Calculated properties

Within DFT-r2SCAN, Cs6Pd3C4 (R-3, #148) is found to have a total magnetic moment per atom of 0.00 μB/atom.
Within r²SCAN+rVV10, Ca4As2O (I-42d, #122) is found to have a formation energy per atom of -1.77 eV atom⁻¹.
KBa3BiZn2Ge3O14 (P21) was studied in DFT-r2SCAN, where its average volume per atom equals 16.8 Å^3/atom.
Within r²SCAN+rVV10, CsV6Sb6 (C2/m, #12) is found to have an average volume per atom of 23.6 Å^3/atom.
Within HSE06, as a correction to r²SCAN+U+rVV10, the (0001) facet of Ni2SnRe2TeO14 (P3, #143) is found to have a HSE06 ionization potential of 9.96 eV and a hybrid-functional (HSE06) electron affinity at the most stable facet of 5.59 eV.
Within r²SCAN+rVV10, the (100) surface of (C3AsN3F8)3(C3AsN3IF7) (P1) is found to have a specific surface energy of 0.11 J m⁻².
Within DFT-r2SCAN, LaNiCu (Pnma) is found to have an average volume per atom of 18.6 Å^3/atom.
Within r²SCAN+rVV10, KBaMgMn2As3 (P4/nmm) is found to have a calculated density of 4.59 g/cm³, an E_compound − E_competing phases of 30 meV/atom and a cohesive energy of 3.55 eV atom⁻¹.
The (0001) facet of Ca4ThGe3 (P-31m, #162) was studied in DFT-r2SCAN, where its E_vac − E_VBM equals 2.50 eV.
Within DFT-r2SCAN, PtInSn (F-43m, #216) is found to have a modulus of elasticity in shear of 34 GPa and a Young's modulus of elasticity of 92 GPa.
LiNiVO4 (P4122, #91) was studied in r²SCAN+rVV10, where its incompressibility equals 142 GPa.
K3Co5O10 (C2221, #20) was studied in r²SCAN+U+rVV10, where its incompressibility equals 110 GPa.
MnNi23Sn8 (Amm2) was studied in DFT-r2SCAN, where its calculated band-gap energy equals 0.00 eV.
Within DFT-HSE06, PbSi2O6 (P-31m, #162) is found to have a calculated E_g (direct) of 2.94 eV and a calculated band gap with SOC of 2.77 eV.
The H_i defect in Fe3Pt (Pm-3n, #223) was studied in DFT-r2SCAN, where its H–host binding energy for a single guest atom equals -0.45 eV, its volume occupied by a single inserted H atom equals 2.2 Å^3, its net cell magnetic moment change ΔM for one added H atom equals -0.33 μ_B and its net moment loss −ΔM on addition of one H atom equals 0.33 μ_B.
PbMg15Sb8N24 (P1, #1) was studied in r²SCANh, where its average volume per atom equals 13.7 Å^3/atom.
Within DFT-r2SCAN, the (001) facet of Ca3Ag8PdV16O48 (P4, #75) (remark: perhaps lowered by a distortion) is found to have a specific surface energy of 0.80 J m⁻².
Within DFT-PBEsol, the (310) facet of Ta35WN18 (Cm, #8) is found to have a specific surface energy of 3.18 J m⁻².
Within DFT-HSE06, Tl2Ge7S8 (P21/c, #14) is found to have a calculated E_g (direct) of 1.55 eV.
Within DFT-r2SCAN, SnTa4Nb4O21 (P2/c) is found to have a modulus of elasticity in shear of 69 GPa and a Young's modulus of elasticity of 175 GPa.
β-GaSe (P63/mmc, #194) was studied in r²SCAN+D4, where its incompressibility equals 31 GPa. Experiment gives GaSe (P-6m2) a bulk modulus of 35.5 GPa (synchrotron X-ray diffraction in a diamond anvil cell).
Within DFT-r2SCAN, La3ScMo8Al16 (I4/mmm, #139) is found to have a calculated density of 5.57 g/cm³, an E_compound − E_competing phases of 72 meV/atom, a cohesive energy of 4.57 eV atom⁻¹ and a DOS at E_F of 0.52 per eV per atom.
ordered Hf0.5Zr0.5O2 (C2/m, #12) was studied in DFT-r2SCAN, where its calculated density equals 6.51 g/cm³, its E_compound − E_competing phases equals 41 meV/atom and its cohesive energy equals 7.63 eV atom⁻¹.
Ac4PoTe5 (Pmc21, #26) was studied in r²SCAN+rVV10, where its calculated band-gap energy equals 0.67 eV.
Ba2CuO(PO4) (Pbcm) was studied in DFT-r2SCAN, where its formation energy per atom equals -2.60 eV atom⁻¹.
Li9W11N20 (C2/m, #12) was studied in DFT-r2SCAN, where its incompressibility equals 209 GPa.
Cr3Ge2O7Cl3 (R3m) was studied in r²SCAN+U+rVV10, where its average volume per atom equals 15.0 Å^3/atom.
Within a learned potential, on a structure that the potential relaxed and DFT didn't, TiMo4C5 (Amm2, #38) is found to have a mean atomic volume of the structure optimised with a machine-learned potential and not with DFT of 10.28 Å^3/atom, a MLIP formation energy (MLIP-relaxed structure, no DFT relaxation) of -0.127 eV atom⁻¹ and a ΔE_MLIP vs. competing phases (MLIP-relaxed, not DFT-relaxed) of 220 meV/atom.
The (11-20) surface of La6Rh5 (P-31m) was studied in DFT-r2SCAN, where its specific surface energy equals 0.96 J m⁻².
Within DFT-r2SCAN, Cs3Na2Ti8O18 (Cm, #8) is found to have a total magnetic moment per atom of 0.03 μB/atom.
Within r²SCAN+rVV10, Li2HgS2 (C2/m, #12) is found to have a calculated band-gap energy of 2.29 eV.
Ti17Si7 (I422) was studied in DFT-r2SCAN, where its average volume per atom equals 15.8 Å^3/atom.